Rh, under 3 GPa | LAK | average volume per atom: 14.4 A^3/atom [measured: Rh (Fm-3m) at ambient pressure: volume = 13.75 Å³/atom (diffraction)]
CoPd [No. 166], -1.5% axial strain in the [0001] direction | MACE-MPA-0 (machine-learned potential) | energy relative to the unstrained structure: 2.982 meV atom⁻¹ | uniaxial stress (tension positive): -4.746 GPa
Li7TaO6 [R3], +1% biaxial strain in the (0001) plane | PBE | strain component in the direction normal to (0001): -0.686 %
B20 RuGe [No. 198], (001) biaxial strain, ε = +0.75% | MACE-MPA-0+D3(BJ) (machine-learned potential) (remark: without LO-TO splitting) | highest phonon wavenumber at q = 0 (without LO–TO splitting): 289 cm⁻¹
Ir$_{2}$CoNi$_{5}$Si$_{8}$ [No. 6] | MACE-MPA-0 (machine-learned potential) | average volume per atom: 12.7 A^3/atom
AlVO$_{3}$ [No. 161] | LDA (remark: doubtful) | maximum site-projected spin moment: 1.462 Bohr magnetons
B31 NiSi, (010) biaxial strain, ε$_{∥}$ = -3%, ε$_{⊥}$ = 0 | LDA (remark: doubtful: the k-mesh, or the interpolation on it, may be too coarse) | density of states within about 0.2 eV of the Fermi energy: 0.221 states/eV per atom
TiV3O8 [Imm2] | PBE (remark: doubtful: the cells may differ in a second way, such as a distortion that only some of them made, so their differences needn't come from the stated change) | avg. NN distance r$_{NN}$: 1.864 angstrom
rock-salt PbTe [Fm-3m], -1.2% uniaxial strain along [001] | GFN1-xTB (tight binding) | average volume per atom: 29.8 A^3/atom [measured: unstrained PbTe (Fm-3m): volume = 33.90 Å³/atom (diffraction)]
TaTi$_{3}$Se$_{8}$ [No. 164], (0001) biaxial strain, ε = +2.4% | GFN1-xTB (tight binding) (remark: doubtful: it relaxed to a cell whose proportions differ from the given one's by over 8%) | average volume per atom: 19.7 A^3/atom
Ta$_{3}$AlC [No. 221] | PBEsol (remark: without LO-TO splitting) | highest phonon wavenumber at q = 0 (without LO–TO splitting): 714 cm⁻¹
Ru$_{2}$Nb$_{3}$N$_{5}$ [No. 166] | PET-OMat-S (machine-learned potential) | average volume per atom: 10.5 A^3/atom
Sc$_{3}$BBi [No. 221] | PBEsol | frequency of the lowest Γ-point optical mode (negative values denote imaginary frequencies): 112.4 cm⁻¹
HfSiC$_{2}$ [No. 156] | revPBE (remark: doubtful: it includes the strain energy of another functional's geometry) | heat of formation: -0.11 eV per atom
W4S3Se5 [P3m1] | LDA (remark: doubtful: it includes the strain energy of another functional's geometry) | heat of formation: -0.75 eV per atom
HfZrSe$_{4}$ [No. 12] | PET-OMat-S+D3(BJ) (machine-learned potential) (remark: without LO-TO splitting) | highest phonon wavenumber at q = 0 (without LO–TO splitting): 245 cm⁻¹
CdMnSSe [No. 160] | r2SCAN | maximum site-projected spin moment: 4.322 Bohr magnetons
Ni$_{2}$Ge [No. 194], +2% axial strain in the [0001] direction | PBEsol | average transverse strain: -0.426 %
GaAl$_{2}$As$_{3}$ [No. 8], Cm chemical order, 44% hetero-pairs | MACE-MPA-0 (machine-learned potential) | heat of formation: -0.44 eV per atom
LaY4N5 [R-3m] | HSEsol | calculated energy band gap: 0.91 eV
Li2GeWO6 [P4/m] | PBEsol | average volume per atom: 10.1 A^3/atom
Ge$_{2}$ZrTiO$_{6}$ [No. 38] | MACE-MPA-0 (machine-learned potential) | heat of formation: -2.37 eV per atom
HfTiCl8 [P2] | LDA | calculated energy band gap: 2.25 eV
LiC [No. 216] | r2SCAN | density of states within about 0.2 eV of the Fermi energy: 1.095 states/eV per atom | mean Fermi speed: 3.735 10⁵ m/s